Computed values

We ran DFT-HSE06 on Ca₂RuOsO₆ (P2₁/m) and found that its calculated smallest direct gap is 0.61 eV.
We ran DFT-HSE06 on Ba8AuP5 (I-4) and found that its calculated smallest direct gap is 1.57 eV, its calculated band gap with SOC is 1.30 eV and its calculated lowest direct bandgap including spin-orbit interaction is 1.41 eV.
As measured, SiP (Cmc21) has a band gap of 1.71 eV. We ran DFT-HSE06 on SiP (R3m) and found that its calculated smallest direct gap is 2.68 eV and its calculated band gap with SOC is 0.88 eV.
When LiSiS₂ (P2/m) is calculated with DFT-r2SCAN, the calculated smallest direct gap is 2.34 eV.
We ran DFT-HSE06 on KC3O5N4H (P-1) and found that its calculated smallest direct gap is 3.84 eV and its calculated band gap with SOC is 3.84 eV.
We ran DFT-HSE06 on FeN (F4̄3m) and found that its calculated smallest direct gap is 2.42 eV.
When KNaAs3 (Fmmm) is calculated with DFT-HSE06, the calculated smallest direct gap is 0.64 eV, the calculated band gap with SOC is 0.32 eV and the calculated lowest direct bandgap including spin-orbit interaction is 0.62 eV.
We ran DFT-HSE06 on C₂₆H₃₇ClO₆SSi (P1) and found that its calculated smallest direct gap is 3.76 eV and its calculated band gap with SOC is 3.72 eV.
Experimentally, BaTiS3 (hexagonal, P63cm) has a band gap of 0.3 eV (approximate value). Experimentally, BaTiS3 (quasi-1D hexagonal, P63cm) has a band gap of 0.35 eV (polarised infrared transmission). We ran DFT-HSE06 on BaTiS3 (P21/m) and found that its calculated smallest direct gap is 1.89 eV and its calculated band gap with SOC is 1.82 eV.
We ran DFT-r2SCAN on SrNb2S4 (Pbcm) and found that its calculated smallest direct gap is 1.16 eV.
We ran DFT-HSE06 on KFeGaF₆ (C2/c) and found that its calculated smallest direct gap is 3.88 eV.
We ran DFT-HSE06 on Sc3IrO7 (C2221) and found that its calculated smallest direct gap is 1.61 eV.
When C₈H₈Cl₂N₂ (P2₁/c) is calculated with DFT-HSE06, the calculated smallest direct gap is 4.31 eV and the calculated band gap with SOC is 4.28 eV.
Experimentally, SiC (3C, F-43m) has a smallest direct gap of 6.0 eV (298 K). When 51R-SiC (R3m) is calculated with GW (G₀W₀@r2SCAN), the calculated smallest direct gap is 4.54 eV, the Z_VBM is 0.80 and the renormalisation factor Z at the conduction-band minimum is 0.83.
We ran DFT-HSE06 on Rb₃Dy₂ErS₆ (C2/m) (remark: 4f levels left out) and found that its calculated smallest direct gap is 3.63 eV.
We ran DFT-HSE06 on C₁₈H₁₂F₃NO₃ (P1̄) and found that its calculated smallest direct gap is 3.62 eV and its calculated band gap with SOC is 3.60 eV.
We ran DFT-HSE06 on C₈H₆AgN₃O₂ (P2₁/c) and found that its calculated smallest direct gap is 3.64 eV and its calculated band gap with SOC is 3.62 eV.
When C₂₀H₅F₅ (P1̄) is calculated with DFT-HSE06, the calculated smallest direct gap is 2.54 eV and the calculated band gap with SOC is 2.54 eV.
We ran DFT-HSE06 on TiVCl6 (P-31m) and found that its calculated smallest direct gap is 1.49 eV.
When NaFe(SeO4)2 (C2/m) is calculated with DFT-HSE06, the calculated smallest direct gap is 3.62 eV.
We ran DFT-HSE06 on Fe₃(SO₄)₄·14H₂O (P1̄) and found that its calculated smallest direct gap is 0.35 eV.
When Y₆O₅F₈ (P2₁/c) is calculated with DFT-HSE06, the calculated smallest direct gap is 6.86 eV and the calculated band gap with SOC is 6.79 eV.
When BiMo₂F₁₁ (Ibam) is calculated with DFT-HSE06, the calculated smallest direct gap is 2.87 eV.
When In(TeO₃)Br (P2₁/c) is calculated with DFT-HSE06, the calculated smallest direct gap is 4.23 eV, the calculated band gap with SOC is 4.07 eV and the calculated lowest direct bandgap including spin-orbit interaction is 4.07 eV.